Simulation summary

| formula | space group | case | theory | remark | result | observed |
|---|---|---|---|---|---|---|
| Cu2BaO4 | Fmmm, No. 69 | temperature: 300 | Boltzmann equation in r²SCAN+U | - | average lattice thermal conductivity at room temperature from the Boltzmann transport equation with r2SCAN+U 13.76 W/m-K; lowest directional κL at room temperature (r²SCAN+U) 4.18 W/m-K; lattice thermal conductivity anisotropy κ_max/κ_min at room temperature (r2SCAN+U) 7.4; mode-averaged phonon linewidth normalized by frequency at room temperature in r2SCAN with a Hubbard U correction 1.4 %; coherence fraction κC/κL at room temperature (r2SCAN+U, BTE) 2.35 % | - |
| beryllium tungstate (BeWO4) | P-43m, No. 215 | temperature: 300, grain: 20 | Boltzmann equation in r²SCAN+U | - | average lattice thermal conductivity at room temperature from the Boltzmann transport equation with r2SCAN+U 26.93 W/m-K; smallest principal value of the lattice thermal conductivity tensor at room temperature from the Boltzmann transport equation with r²SCAN+U 26.93 W/m-K; κ_lat anisotropy ratio (max/min) at room temperature from BTE calculations using r2SCAN with a Hubbard U correction 1.00; r2SCAN+U BTE mode-averaged phonon linewidth normalized by frequency at room temperature 0.92 %; coherence fraction κC/κL at room temperature (r2SCAN+U, BTE) 1.09 %; mean phonon thermal conductivity κph at room temperature and 20 nm grain size calculated using r2SCAN with a Hubbard U correction 6.9 W/m-K | - |
| delafossite silver cobalt oxide | R-3m, No. 166 | temperature: 300, grain: 50 | Boltzmann equation in r²SCAN+U | - | average lattice thermal conductivity at room temperature from the Boltzmann transport equation with r2SCAN+U 79.60 W/m-K; smallest principal value of the lattice thermal conductivity tensor at room temperature from the Boltzmann transport equation with r²SCAN+U 42.41 W/m-K; κ_lat anisotropy ratio (max/min) at room temperature from BTE calculations using r2SCAN with a Hubbard U correction 2.32; r2SCAN+U BTE mode-averaged phonon linewidth normalized by frequency at room temperature 0.39 %; coherence fraction κC/κL at room temperature (r2SCAN+U, BTE) 0.08 %; mean phonon thermal conductivity κph at room temperature and 50 nm grain size calculated using r2SCAN with a Hubbard U correction 30.8 W/m-K | - |
| NiMg3O4 | Pm-3m, No. 221 | temperature: 300, grain: 20 | Boltzmann equation in r²SCAN+U | without scattering by spins | average lattice thermal conductivity at room temperature from the Boltzmann transport equation with r2SCAN+U 39.01 W/m-K; smallest principal value of the lattice thermal conductivity tensor at room temperature from the Boltzmann transport equation with r²SCAN+U 39.01 W/m-K; κ_lat anisotropy ratio (max/min) at room temperature from BTE calculations using r2SCAN with a Hubbard U correction 1.00; mean phonon thermal conductivity κph at room temperature and 20 nm grain size calculated using r2SCAN with a Hubbard U correction 10.0 W/m-K | - |
| V4PbO9 | P4/n, No. 85 | temperature: 300 | Boltzmann equation in r²SCAN+U | without scattering by spins | average lattice thermal conductivity at room temperature from the Boltzmann transport equation with r2SCAN+U 4.21 W/m-K; lowest directional κL at room temperature (r²SCAN+U) 2.19 W/m-K; lattice thermal conductivity anisotropy κ_max/κ_min at room temperature (r2SCAN+U) 2.4 | - |
| Ca2AgNi2V2O12As | P21/c, No. 14 | temperature: 300 | Boltzmann equation in r²SCAN+U | without scattering by spins | average lattice thermal conductivity at room temperature from the Boltzmann transport equation with r2SCAN+U 1.48 W/m-K; smallest principal value of the lattice thermal conductivity tensor at room temperature from the Boltzmann transport equation with r²SCAN+U 1.34 W/m-K; κ_lat anisotropy ratio (max/min) at room temperature from BTE calculations using r2SCAN with a Hubbard U correction 1.25 | - |
| PtFeKO4 | P2/m, No. 10 | temperature: 300 | Boltzmann equation in r²SCAN+U | without scattering by spins | average lattice thermal conductivity at room temperature from the Boltzmann transport equation with r2SCAN+U 9.84 W/m-K; lowest directional κL at room temperature (r²SCAN+U) 2.57 W/m-K; lattice thermal conductivity anisotropy κ_max/κ_min at room temperature (r2SCAN+U) 6.8 | - |
| paramontroseite VO2 | Pnma | temperature: 300 | Boltzmann equation in r²SCAN+U | without scattering by spins | average lattice thermal conductivity at room temperature from the Boltzmann transport equation with r2SCAN+U 12.14 W/m-K; lowest directional κL at room temperature (r²SCAN+U) 7.86 W/m-K; lattice thermal conductivity anisotropy κ_max/κ_min at room temperature (r2SCAN+U) 2.2 | VO2 (P21/c): thermal conductivity 3.5 W/(m K) (polycrystal, 99% dense, 295 K, laser flash) |
| delafossite CuAlO2 | R-3m | temperature: 300, grain: 20 | Boltzmann equation in r²SCAN+U | - | average lattice thermal conductivity at room temperature from the Boltzmann transport equation with r2SCAN+U 60.27 W/m-K; smallest principal value of the lattice thermal conductivity tensor at room temperature from the Boltzmann transport equation with r²SCAN+U 55.57 W/m-K; κ_lat anisotropy ratio (max/min) at room temperature from BTE calculations using r2SCAN with a Hubbard U correction 1.25; r2SCAN+U BTE mode-averaged phonon linewidth normalized by frequency at room temperature 1.92 %; coherence fraction κC/κL at room temperature (r2SCAN+U, BTE) 0.28 %; mean phonon thermal conductivity κph at room temperature and 20 nm grain size calculated using r2SCAN with a Hubbard U correction 16.6 W/m-K | thermal conductivity 3.5 W/(m K) (delafossite, 298 K) |
| CaV4O9 | P4/n | temperature: 300 | Boltzmann equation in r²SCAN+U | without scattering by spins | average lattice thermal conductivity at room temperature from the Boltzmann transport equation with r2SCAN+U 8.37 W/m-K; lowest directional κL at room temperature (r²SCAN+U) 4.41 W/m-K; lattice thermal conductivity anisotropy κ_max/κ_min at room temperature (r2SCAN+U) 2.3 | - |
| MoBO3 | R-3c, No. 167 | temperature: 300, grain: 20 | Boltzmann equation in r²SCAN+U | without scattering by spins | average lattice thermal conductivity at room temperature from the Boltzmann transport equation with r2SCAN+U 37.59 W/m-K; smallest principal value of the lattice thermal conductivity tensor at room temperature from the Boltzmann transport equation with r²SCAN+U 34.44 W/m-K; κ_lat anisotropy ratio (max/min) at room temperature from BTE calculations using r2SCAN with a Hubbard U correction 1.14; mean phonon thermal conductivity κph at room temperature and 20 nm grain size calculated using r2SCAN with a Hubbard U correction 9.1 W/m-K | - |
| TiMnO4 | Cmmm, No. 65 | temperature: 300 | Boltzmann equation in r²SCAN+U | without scattering by spins | average lattice thermal conductivity at room temperature from the Boltzmann transport equation with r2SCAN+U 24.24 W/m-K; smallest principal value of the lattice thermal conductivity tensor at room temperature from the Boltzmann transport equation with r²SCAN+U 18.07 W/m-K; κ_lat anisotropy ratio (max/min) at room temperature from BTE calculations using r2SCAN with a Hubbard U correction 1.88 | - |
| Cu2SrO4 | Fmmm, No. 69 | temperature: 300 | Boltzmann equation in r²SCAN+U | - | average lattice thermal conductivity at room temperature from the Boltzmann transport equation with r2SCAN+U 13.95 W/m-K; lowest directional κL at room temperature (r²SCAN+U) 4.89 W/m-K; lattice thermal conductivity anisotropy κ_max/κ_min at room temperature (r2SCAN+U) 6.3; mode-averaged phonon linewidth normalized by frequency at room temperature in r2SCAN with a Hubbard U correction 1.7 %; coherence fraction κC/κL at room temperature (r2SCAN+U, BTE) 2.46 % | - |
| layered lithium cobalt oxide | - | temperature: 300 | Boltzmann equation in r²SCAN+U | - | average lattice thermal conductivity at room temperature from the Boltzmann transport equation with r2SCAN+U 30.20 W/m-K; lowest directional κL at room temperature (r²SCAN+U) 8.42 W/m-K; lattice thermal conductivity anisotropy κ_max/κ_min at room temperature (r2SCAN+U) 4.9; mode-averaged phonon linewidth normalized by frequency at room temperature in r2SCAN with a Hubbard U correction 1.4 %; coherence fraction κC/κL at room temperature (r2SCAN+U, BTE) 1.00 % | thermal conductivity 4 W/(m K) (polycrystal, 280 K, steady-state) |
| TiMn2O6 | P-31m, No. 162 | temperature: 300 | Boltzmann equation in r²SCAN+U | without scattering by spins | average lattice thermal conductivity at room temperature from the Boltzmann transport equation with r2SCAN+U 16.09 W/m-K; smallest principal value of the lattice thermal conductivity tensor at room temperature from the Boltzmann transport equation with r²SCAN+U 14.44 W/m-K; κ_lat anisotropy ratio (max/min) at room temperature from BTE calculations using r2SCAN with a Hubbard U correction 1.17 | - |
| Co6CaO12 | P-1, No. 2 | temperature: 300 | Boltzmann equation in r²SCAN+U | without scattering by spins | average lattice thermal conductivity at room temperature from the Boltzmann transport equation with r2SCAN+U 28.44 W/m-K; lowest directional κL at room temperature (r²SCAN+U) 3.57 W/m-K; lattice thermal conductivity anisotropy κ_max/κ_min at room temperature (r2SCAN+U) 12.1 | - |
| InFe3O6 | Ia-3, No. 206 | temperature: 300, grain: 50 | Boltzmann equation in r²SCAN+U | without scattering by spins | average lattice thermal conductivity at room temperature from the Boltzmann transport equation with r2SCAN+U 6.27 W/m-K; smallest principal value of the lattice thermal conductivity tensor at room temperature from the Boltzmann transport equation with r²SCAN+U 6.27 W/m-K; κ_lat anisotropy ratio (max/min) at room temperature from BTE calculations using r2SCAN with a Hubbard U correction 1.00; mean phonon thermal conductivity κph at room temperature and 50 nm grain size calculated using r2SCAN with a Hubbard U correction 3.1 W/m-K | - |
| CsMnCrF7 | C2 | temperature: 300 | Boltzmann equation in r²SCAN+U | without scattering by spins | average lattice thermal conductivity at room temperature from the Boltzmann transport equation with r2SCAN+U 1.50 W/m-K; lowest directional κL at room temperature (r²SCAN+U) 0.74 W/m-K; lattice thermal conductivity anisotropy κ_max/κ_min at room temperature (r2SCAN+U) 2.6 | - |
| Mo3ScKO8 | P63mc, No. 186 | temperature: 300 | Boltzmann equation in r²SCAN+U | - | average lattice thermal conductivity at room temperature from the Boltzmann transport equation with r2SCAN+U 3.26 W/m-K; lowest directional κL at room temperature (r²SCAN+U) 0.63 W/m-K; lattice thermal conductivity anisotropy κ_max/κ_min at room temperature (r2SCAN+U) 7.3; mode-averaged phonon linewidth normalized by frequency at room temperature in r2SCAN with a Hubbard U correction 3.4 %; coherence fraction κC/κL at room temperature (r2SCAN+U, BTE) 9.00 % | - |
| W2GaZn2Pb2AgO12 | I41/acd, No. 142 | temperature: 300 | Boltzmann equation in r²SCAN+U | - | average lattice thermal conductivity at room temperature from the Boltzmann transport equation with r2SCAN+U 1.15 W/m-K; smallest principal value of the lattice thermal conductivity tensor at room temperature from the Boltzmann transport equation with r²SCAN+U 1.12 W/m-K; κ_lat anisotropy ratio (max/min) at room temperature from BTE calculations using r2SCAN with a Hubbard U correction 1.04; mode-averaged phonon linewidth normalized by frequency at room temperature in r2SCAN with a Hubbard U correction 5.5 %; fraction of the lattice thermal conductivity from wave-like tunneling at room temperature in r2SCAN with a Hubbard U correction 60 % | - |
| CuCsO | I4/mmm, No. 139 | temperature: 300 | Boltzmann equation in r²SCAN+U | - | average lattice thermal conductivity at room temperature from the Boltzmann transport equation with r2SCAN+U 1.23 W/m-K; smallest principal value of the lattice thermal conductivity tensor at room temperature from the Boltzmann transport equation with r²SCAN+U 1.18 W/m-K; κ_lat anisotropy ratio (max/min) at room temperature from BTE calculations using r2SCAN with a Hubbard U correction 1.14; mode-averaged phonon linewidth normalized by frequency at room temperature in r2SCAN with a Hubbard U correction 4.3 %; fraction of the lattice thermal conductivity from wave-like tunneling at room temperature in r2SCAN with a Hubbard U correction 12 % | - |
| AlMoB2O6 | R-3, No. 148 | temperature: 300, grain: 20 | Boltzmann equation in r²SCAN+U | without scattering by spins | average lattice thermal conductivity at room temperature from the Boltzmann transport equation with r2SCAN+U 32.62 W/m-K; smallest principal value of the lattice thermal conductivity tensor at room temperature from the Boltzmann transport equation with r²SCAN+U 27.04 W/m-K; κ_lat anisotropy ratio (max/min) at room temperature from BTE calculations using r2SCAN with a Hubbard U correction 1.31; mean phonon thermal conductivity κph at room temperature and 20 nm grain size calculated using r2SCAN with a Hubbard U correction 8.7 W/m-K | - |
| Cr12Ni8Tl3RbCs4O48 | R3, No. 146 | temperature: 300 | Boltzmann equation in r²SCAN+U | without scattering by spins | average lattice thermal conductivity at room temperature from the Boltzmann transport equation with r2SCAN+U 0.68 W/m-K; smallest principal value of the lattice thermal conductivity tensor at room temperature from the Boltzmann transport equation with r²SCAN+U 0.65 W/m-K; κ_lat anisotropy ratio (max/min) at room temperature from BTE calculations using r2SCAN with a Hubbard U correction 1.06 | - |
| ThCrAsO6 | P-31c, No. 163 | temperature: 300 | Boltzmann equation in r²SCAN+U | without scattering by spins | average lattice thermal conductivity at room temperature from the Boltzmann transport equation with r2SCAN+U 10.03 W/m-K; lowest directional κL at room temperature (r²SCAN+U) 9.40 W/m-K; κ_lat anisotropy ratio (max/min) at room temperature from BTE calculations using r2SCAN with a Hubbard U correction 1.10 | - |
| Ni2(AsO4)F | Cc | temperature: 300 | Boltzmann equation in r²SCAN+U | without scattering by spins | average lattice thermal conductivity at room temperature from the Boltzmann transport equation with r2SCAN+U 4.55 W/m-K; smallest principal value of the lattice thermal conductivity tensor at room temperature from the Boltzmann transport equation with r²SCAN+U 4.05 W/m-K; κ_lat anisotropy ratio (max/min) at room temperature from BTE calculations using r2SCAN with a Hubbard U correction 1.19 | - |
| Ni5O8 | P2/m, No. 10 | temperature: 300 | Boltzmann equation in r²SCAN+U | without scattering by spins | average lattice thermal conductivity at room temperature from the Boltzmann transport equation with r2SCAN+U 26.86 W/m-K; lowest directional κL at room temperature (r²SCAN+U) 4.69 W/m-K; lattice thermal conductivity anisotropy κ_max/κ_min at room temperature (r2SCAN+U) 11.9 | - |
| VPt2O6 | C2/m, No. 12 | temperature: 300, grain: 50 | Boltzmann equation in r²SCAN+U | without scattering by spins | average lattice thermal conductivity at room temperature from the Boltzmann transport equation with r2SCAN+U 26.40 W/m-K; smallest principal value of the lattice thermal conductivity tensor at room temperature from the Boltzmann transport equation with r²SCAN+U 21.30 W/m-K; κ_lat anisotropy ratio (max/min) at room temperature from BTE calculations using r2SCAN with a Hubbard U correction 1.60; mean phonon thermal conductivity κph at room temperature and 50 nm grain size calculated using r2SCAN with a Hubbard U correction 6.8 W/m-K | - |
| LiFe2Ga2RhO8 | P43212 | temperature: 300, grain: 50 | Boltzmann equation in r²SCAN+U | without scattering by spins | average lattice thermal conductivity at room temperature from the Boltzmann transport equation with r2SCAN+U 17.36 W/m-K; smallest principal value of the lattice thermal conductivity tensor at room temperature from the Boltzmann transport equation with r²SCAN+U 16.98 W/m-K; κ_lat anisotropy ratio (max/min) at room temperature from BTE calculations using r2SCAN with a Hubbard U correction 1.03; mean phonon thermal conductivity κph at room temperature and 50 nm grain size calculated using r2SCAN with a Hubbard U correction 4.2 W/m-K | - |
| copper selenite (CuSeO3) | Pbca, No. 61 | temperature: 300 | Boltzmann equation in r²SCAN+U | without scattering by spins | average lattice thermal conductivity at room temperature from the Boltzmann transport equation with r2SCAN+U 4.12 W/m-K; smallest principal value of the lattice thermal conductivity tensor at room temperature from the Boltzmann transport equation with r²SCAN+U 1.83 W/m-K; κ_lat anisotropy ratio (max/min) at room temperature from BTE calculations using r2SCAN with a Hubbard U correction 3.27 | - |
| beta-vanadyl phosphate | - | temperature: 300 | Boltzmann equation in r²SCAN+U | - | average lattice thermal conductivity at room temperature from the Boltzmann transport equation with r2SCAN+U 5.34 W/m-K; lowest directional κL at room temperature (r²SCAN+U) 2.96 W/m-K; lattice thermal conductivity anisotropy κ_max/κ_min at room temperature (r2SCAN+U) 3.2; mode-averaged phonon linewidth normalized by frequency at room temperature in r2SCAN with a Hubbard U correction 1.7 %; coherence fraction κC/κL at room temperature (r2SCAN+U, BTE) 9.27 % | - |
| Mo2ZnF8 | P-1, No. 2 | temperature: 300 | Boltzmann equation in r²SCAN+U | without scattering by spins | average lattice thermal conductivity at room temperature from the Boltzmann transport equation with r2SCAN+U 3.15 W/m-K; lowest directional κL at room temperature (r²SCAN+U) 2.20 W/m-K; lattice thermal conductivity anisotropy κ_max/κ_min at room temperature (r2SCAN+U) 1.8 | - |
| V3Mg2Pb2TlO12 | I41/acd, No. 142 | temperature: 300 | Boltzmann equation in r²SCAN+U | - | average lattice thermal conductivity at room temperature from the Boltzmann transport equation with r2SCAN+U 0.89 W/m-K; smallest principal value of the lattice thermal conductivity tensor at room temperature from the Boltzmann transport equation with r²SCAN+U 0.76 W/m-K; κ_lat anisotropy ratio (max/min) at room temperature from BTE calculations using r2SCAN with a Hubbard U correction 1.25; mode-averaged phonon linewidth normalized by frequency at room temperature in r2SCAN with a Hubbard U correction 5.9 %; fraction of the lattice thermal conductivity from wave-like tunneling at room temperature in r2SCAN with a Hubbard U correction 67 % | - |